MnCoPtNi (P4mm) / PBEsol / net magnetization 1.56 Bohr magnetons per atom
ScBiSe2Te, free-standing 2D crystal, two monolayers in the same orientation, tellurium above scandium / HSE06 / theoretical direct band gap 0.782 eV
Cs2AgAuO2 (Amm2), 2/2 SL / SevenNet-0 (machine-learned potential) / volume 31.5 Å³ per atom
Ge2SbBiSe5, sheet / rev-vdW-DF2 / theoretical energy band gap 0.65 eV
Bi2Se2Te, free-standing 2D crystal, two monolayers in the same orientation, selenium above selenium / PBE / theoretical direct band gap 1.180 eV
HfZr3C4 (Cmmm) / PBEsol / formation energy from the elements -0.96 eV atom⁻¹
NiCuAl (P3m1) / PW91 / density of states within about 0.4 eV of the Fermi energy 0.601 states/eV per atom
VTe2, free-standing 2D crystal, two monolayers in the same orientation, tellurium above tellurium / rev-vdW-DF2 / ionisation energy 5.25 eV
Mg2ZnCdHg2Te6 (Pmn2_1), 2/2 SL / PET-OMAD-S (machine-learned potential) / K_0 39 GPa
Cd3ZnTeSSe2 (Pm), 2/2 SL / PBEsol / volume 26.9 Å³ per atom
WSiC2 (P6_3mc) / PBE+SOC / density of states within about 0.4 eV of the Fermi energy 0.384 states/eV per atom
RuIrCo (P3m1) / LDA / theoretical energy band gap 0.00 eV
PtSe2, sheet, two layers, parallel, Se over Pt / HSEsol / ionisation energy 5.70 eV
Ni2Pt2GeSi3 (Pm), 2/2 SL / MACE-MPA-0 (machine-learned potential) / formation energy from the elements -0.54 eV atom⁻¹
Cs2WBr3Cl3 (R3m), 1/1 SL / r2SCAN (remark: doubtful) / density of states within about 0.4 eV of the Fermi energy 0.805 states/eV per atom
Zn2SeTe (P3m1) / PBE+D3(BJ) / hole effective mass m_h* harmonically averaged over directions 0.218 m_0
TaMoN2 (P-6m2) / LDA / density of states within about 0.4 eV of the Fermi energy 0.430 states/eV per atom
InGaSe2, free-standing 2D crystal, two monolayers in the same orientation, selenium above indium / LDA (remark: doubtful) / CBM depth below vacuum 5.12 eV
WSSe, free-standing 2D crystal, two monolayers in the same orientation, sulfur above tungsten / PBE+D3(BJ) (remark: doubtful) / ionisation energy 4.33 eV
TiPtSiGe (P2_1), 2/2 SL / WC (remark: doubtful: it includes the strain energy of another functional's geometry) / formation energy from the elements -0.59 eV atom⁻¹
Li4Hf2TaV (Pmm2), 2 + 2 superlattice / PBEsol / theoretical energy band gap 0.00 eV
HfZrC2 (C2/m) / PBEsol / volume 12.5 Å³ per atom
hcp Ni (P63/mmc) / PBE / density of states within about 0.4 eV of the Fermi energy 1.732 states/eV per atom / spin polarization ratio near the Fermi energy -68.66 % / max. atomic spin moment m_s 0.604 Bohr magnetons [expt.: Ni (Fm-3m): ordered moment = 0.6 μB (for Ni, reduced to saturation at 0 K)]
PtRuNi2Si2Ge2 (P1), 2/2 SL / PET-OMat-S (machine-learned potential) / K_0 157 GPa